HSE06 gives CaLa2TiO6 [R-3, no. 148] a calculated lowest direct band-gap energy E_dir of 4.939 eV. PBE gives Hf2ZrGeO8 [P2, no. 3] an E_form of -3.0 eV per atom. PBE gives ordered CoCd0.5Zn0.5O2 [Cm, no. 8] (remark: not the ground state) an E_form of -0.9 eV per atom. PET-OMat-S (machine-learned potential) gives Bi2Mn2O3Se2 [I4/mmm, no. 139] (ε_[100] = +2%, uniaxial) (remark: not the ground state) a volume of 18 Å³ per atom. PBE gives PdCrO2 [C2/m, no. 12] a unit cell dimension a of 5.001 Å, a unit-cell parameter b of 2.977 Å, a c of 6.319 Å, a calculated density of 6.952 g/cm^3, an average nearest-neighbor distance ⟨dNN⟩ of 1.992 Å and a β angle of the conventional unit cell of 104.7 deg. PBEsol gives GeZrO4 [Cmmm, no. 65] (ε = +2% along [010], all other strain components zero) a wavenumber of the lowest-lying optical phonon at the Brillouin zone centre (negative if imaginary) of 133.8 1/cm, an average electronic part of the relative permittivity of 4.967 and a zero-frequency electronic refractive index (directional average) of 2.229. PBE gives CoWP [Pnma, no. 62] (shear strain of +3% between the [100] and [010] directions) an average nearest-neighbor distance ⟨dNN⟩ of 2.252 Å, a shortest W nearest-neighbour distance of 2.384 Å and a distance from W to its farthest first-shell neighbor of 3.093 Å. PBE gives Ir2Al9 [P21/c, no. 14] (ε_[001] = -1.2%, uniaxial) a unit cell dimension a of 6.408 Å, a unit-cell parameter b of 6.488 Å, a c of 8.659 Å, a calculated density of 5.809 g/cm^3, an average nearest-neighbor distance ⟨dNN⟩ of 2.534 Å and a shortest Ir nearest-neighbour distance of 2.464 Å. Experimentally, Ir2Al9 (P21/c) has a = 6.378 Å (X-ray diffraction, on the paper's own axes).